## GeSb2S4 (space group R3m), -1.6% biaxial strain in the (0001) plane
rev-vdW-DF2 results
cell volume per atom: 23 Å³ per atom

## Fe2PtNi9 (space group P4/mmm)
MACE-MPA-0 (machine-learned potential) results
bulk modulus B: 212 GPa

## Pb2ZrTiO6 (space group P4mm, no. 99)
GLLB-SC results
remark: doubtful
m_e*: 0.37 m0

## TaMoCo4Ni2 (space group Amm2, no. 38)
LDA results
calculated bandgap energy: 0.0 eV

## WHfS4 (space group P-3m1, no. 164)
PBE results
density of states N(E) averaged over approximately E_F ± 0.4 eV: 0.120 states/eV per atom

## Cs4RuPtF12 (space group P-3m1, no. 164)
SevenNet-l3i5 (machine-learned potential) results
bulk modulus B: 17 GPa

## BaCaHfZrO6 (space group I-4)
MACE-MPA-0 (machine-learned potential) results
cell volume per atom: 14 Å³ per atom

## In4Se3S (space group P3m1, no. 156)
PET-OMat-S+D3(BJ) (machine-learned potential) results
cell volume per atom: 29 Å³ per atom

## PbSi4CGe4 (space group R3m)
PBE results
E_f: 0.4 eV/atom

## ZrSi3O8 (space group P3, no. 143), +1.6% uniaxial strain along [0001]
rigid-ion Morse (force field) results
strain energy: 2.313 meV/atom
uniaxial tensile stress (negative in compression): 2.482 GPa

## Y2InGaO6 (space group P-6m2), +3% biaxial strain in the (0001) plane
PBEsol results
m_e*: 0.37 m0

## TaTi2ReS8 (space group P2/m, no. 10)
r²SCAN+D3(BJ) results
density of states N(E) averaged over approximately E_F ± 0.4 eV: 0.462 states/eV per atom

## Ni4BC (space group I422, no. 97)
PET-OMat-S (machine-learned potential) results
cell volume per atom: 9 Å³ per atom

## Cu2Co3 (space group P-3m1, no. 164)
PBE results
density of states N(E) averaged over approximately E_F ± 0.2 eV: 1.315 states/eV per atom
spin polarization around the Fermi energy: -82.20 %
largest local magnetic moment (spin contribution): 1.713 μ_B
intraband plasma frequency ω_p (isotropic average): 4.506 eV
intraband plasma frequency ω_p (E ∥ ab): 4.369 eV
c-axis Drude plasma frequency: 4.769 eV

## KTaO3 (space group R-3, no. 148)
PBE results
cell volume per atom: 16 Å³ per atom
measured: KTaO3 (Pm-3m): volume = 12.69 Å³/atom (298 K, diffraction)

## ZrMoN2 (space group C2/m, no. 12), +1.6% biaxial strain in the (001) plane
PET-MAD-S 1.6 (machine-learned potential) results
strain energy: 6.626 meV/atom
average in-plane stress (tensile positive): 5.717 GPa